[DD-r2SCANH] Fr2RbH3 (I4/mmm): calculated minimum direct band gap = 4.377 eV
[rVV10] ordered Sn₀.₇₅Ge₀.₂₅S (Pm, #6), fixed Sn₃GeSe₄ cell: calculated minimum direct band gap = 1.300 eV [experimental value: Sn0.75Ge0.25S (Pnma): smallest direct gap = 1.31 eV (nanostructure, diffuse reflectance)]
[DFT-HSE06] Rb₂Ca₂SbBi (P4mm, #99), uniaxial [100] strain of +1.5%: calculated minimum direct band gap = 1.805 eV
[GW (G₀W₀@PBEsol)] delafossite copper gallium oxide (R3̄m, #166), under biaxial strain of -0.5% in the (101̄0) plane: calculated minimum direct band gap = 3.159 eV [experimental value: unstrained CuGaO2 (Pna21): band gap = 1.47 eV (powder, diffuse reflectance absorption edge)]
[DFT-HSE06] AlSb (aluminum antimonide) (P4₂/mnm, #136): calculated minimum direct band gap = 1.563 eV [experimental value: AlSb (zincblende, F-43m): smallest direct gap = 2.39 eV (0 K)]
[DFT-HSE06] AcLuS₃ (Cmcm, #63), fixed AcLuSe₃ cell: calculated minimum direct band gap = 2.534 eV
[mBJ] CsCaCO3F (P-6m2), on the lattice of CsPbCO3F: calculated minimum direct band gap = 6.689 eV
[HSE12s] HfZrGe2O8 (I-4): calculated minimum direct band gap = 6.482 eV
[evGW0@r2SCAN] SrH₂PbO₂BrCl (Cm, #8): calculated minimum direct band gap = 5.375 eV
[DFT-HSE06] gamma-copper(I) bromide (F4̄3m, #216), under 1 GPa pressure: calculated minimum direct band gap = 2.151 eV [experimental value: CuBr (F-43m) at ambient pressure: band gap = 2.94 eV (298 K)]
[M06-SX] GaAlPSb (R3m): calculated minimum direct band gap = 1.089 eV
[HSE06+D3] MgTe (magnesium telluride) (R3̄m, #166), uniaxial [112̄0] strain of +2%: calculated minimum direct band gap = 2.952 eV, strain-induced change in total energy = 1.381 meV per atom, applied uniaxial stress (σ > 0 for tension) = 0.672 GPa [experimental value: unstrained MgTe (F-43m): band gap = 3.67 eV (2 K)]
[DFT-HSE06] ordered Sr₀.₈Ca₀.₂Te (I4/mmm, #139): calculated minimum direct band gap = 2.515 eV
[B1WC] Mg₂Hg₃Zn₃Se₈ (P3m1, #156): calculated minimum direct band gap = 0.856 eV
[HSE06+D3(BJ)] CoAsO₄ (C2/m, #12): calculated minimum direct band gap = 4.619 eV
[LC-ωPBE] RhAlBr₆ (C2, #5): calculated minimum direct band gap = 8.331 eV
[PBEsol+D3] Hg₃Te₂Cl₂ (I2₁3, #199): calculated minimum direct band gap = 1.703 eV [experimental value: smallest direct gap = 2.82 eV (295 K, absorption edge)]
[rSCAN] antiperovskite Ca3SnO (Pm-3m), -0.75% biaxial strain in the (111) plane (remark: doubtful: the gap is so narrow that the bands may be crossed or inverted): calculated minimum direct band gap = 0.052 eV
[DFT-HSE06] AlNbO4 (P2/c): calculated minimum direct band gap = 4.909 eV
[DD-r2SCANH] Rb3AsSe4 (I-43m): calculated minimum direct band gap = 3.285 eV
[DD-RSH-CAM] Ca₂CdO₃ (P3̄m1, #164): calculated minimum direct band gap = 5.457 eV
[DFT-HSE06] GaAlAsSb (P3m1, #156), under 6 GPa pressure: calculated minimum direct band gap = 1.133 eV
[HSE06+D3] ordered HgBr₁.₅I₀.₅ (Cm, #8), under 1 GPa pressure: calculated minimum direct band gap = 2.767 eV
[SCAN0] RbAg₂Cl₃ (Immm, #71): calculated minimum direct band gap = 4.638 eV